{"compound": "AgPd5V2", "space_group": "I4/mmm", "method": "r2SCAN", "remark": "not the ground state", "volume [Å^3/atom]": 15.0}
{"compound": "AlAu6Mo", "space_group": "P4/mmm", "method": "HSE06", "remark": "not the ground state", "volume [Å^3/atom]": 17.4}
{"compound": "InAgSe2", "space_group": "P2/m", "measured": "InAgSe2 (I-42d): volume = 27.27 Å³/atom (diffraction)", "method": "PBEsol", "volume [Å^3/atom]": 24.2}
{"compound": "Mn4RuTa", "space_group": "F-43m", "system": "+1% (111) biaxial strain", "method": "HSE06", "volume [Å^3/atom]": 12.2}
{"compound": "LiRhTe2", "space_group": "R-3m", "method": "PBEsol", "volume [Å^3/atom]": 22.2}
{"compound": "Au2Nb3Ta5", "space_group": "Amm2", "method": "r2SCAN", "volume [Å^3/atom]": 17.8}
{"compound": "AlIrMnTa", "space_group": "F-43m", "system": "+1.5% uniaxial strain parallel to [111]", "method": "r2SCAN", "volume [Å^3/atom]": 14.1}
{"compound": "AsPSeTeZr2", "space_group": "Cm", "method": "LDA", "volume [Å^3/atom]": 20.1}
{"compound": "GeO4Si", "space_group": "P1", "method": "HSE06", "volume [Å^3/atom]": 13.7}
{"compound": "Ca4LaMg", "space_group": "P4/mmm", "method": "HSE06", "volume [Å^3/atom]": 39.2}
{"compound": "Al3GaMg2O8", "space_group": "R-3m", "method": "HSE06", "volume [Å^3/atom]": 9.6}
{"compound": "C2Si2Ti3V", "space_group": "Pm", "method": "HSE06", "volume [Å^3/atom]": 12.4}
{"compound": "Sc2SnTe", "space_group": "R3m", "method": "PET-MAD-S 1.6 (machine-learned potential)", "volume [Å^3/atom]": 25.8}
{"compound": "LuPPt", "space_group": "Amm2", "method": "r2SCAN", "volume [Å^3/atom]": 18.2}
{"compound": "Cd3SSe4Sn2", "space_group": "R3m", "method": "HSE06", "volume [Å^3/atom]": 24.2}
{"compound": "La2LuO6Sc", "space_group": "P21/c", "method": "r2SCAN", "volume [Å^3/atom]": 14.0}